Calculated properties

lithium tetrathioantimonate (Li3SbS4) (space group P-43m, #215) by r²SCAN+rVV10 → formation energy -0.87 eV per atom
Ca(OH)2 (space group P-3m1) by r²SCAN+rVV10 → atomic volume 10.5 A^3/atom [experiment: volume = 10.96 Å³/atom (diffraction)]
Ni6InSb (space group Fm-3m, #225) by r²SCAN (remark: metallic, and in good metals electrons carry most of the heat) → average sound velocity vm 3.18 km/s, maximum sound velocity over all directions 5.75 km/s, minimum acoustic velocity v_min over all propagation directions 2.35 km/s, Zac (polycrystalline) 53.2 MRayl, minimum lattice thermal conductivity at 300 K (Cahill model) 1.01 W/m-K
H dissolved in W with a vacancy fraction of 4 ppm at T = 480 °C by PBE with harmonic transition-state theory and trapping → base-10 logarithm of the permeability coefficient in mol/(m s Pa^½) -15.10
RbGaO2 (space group R-3m, #166) by r²SCAN → magnetic moment per atom 0.00 μB/atom
Ir3Ga/Ir(111) at +2% strain, 200 °C by VASP (RPBE) → d-band center -1.79 eV, lowest ΔE for place exchange with the second layer -0.29 eV, energy of adsorption of CO on the surface -1.74 eV, frequency of the M–CO stretching mode for atop-bound CO 513 cm-1, C–O stretch frequency of on-top CO 2043 cm-1
Y5Ni2Tl (space group I4/mcm, #140) by r²SCAN → density 6.41 g/cm^3, E_hull (compound itself excluded from the hull) 28 meV atom⁻¹, cohesive energy (E_coh) 4.34 eV per atom
Ca3SiO (space group Pm-3m) by r²SCAN+rVV10 → formation energy -1.67 eV per atom
TaO(AsO4) (space group P2_12_12_1, #19), neutral point defect V_{O} by r²SCAN → vacancy-induced Δμ_tot 0.00 μ_B
MnOBr (space group Pmmn) by r²SCAN+rVV10 → formation energy -1.57 eV per atom
ordered K0.875Li0.125ScCl2F2 (space group Fmm2, #42), non-spin-polarized by r²SCAN → atomic volume 22.0 A^3/atom
LaCoSn2 (space group Cmcm, #63) by r²SCAN+rVV10 → computed band gap 0.00 eV